Computed values

formula; space group; case; theory; result; measured
NiMn2SnO6 (nickel manganese tin oxide); R3; +1.5% biaxial strain in the (0001) plane; MS2; maximum spin magnetic moment on a single atom 4.105 Bohr magnetons; -
MnP-type FeP; Pnma; +4.5% biaxial strain in the (001) plane; r2SCAN; "maximum spin magnetic moment on a single atom 1.517 Bohr magnetons; strain energy 42.17 meV per atom; mean in-plane normal stress in the tension-positive convention 11.69 GPa"; unstrained FeP (MnP-type orthorhombic, helimagnetic, Pnma): ordered moment 0.37 μB (for Fe, neutron diffraction)
CrTaO4; I41md; -; HSE06; maximum spin magnetic moment on a single atom 2.886 Bohr magnetons; -
InBiCr2O6; R3; -; HSE06; maximum spin magnetic moment on a single atom 2.912 Bohr magnetons; -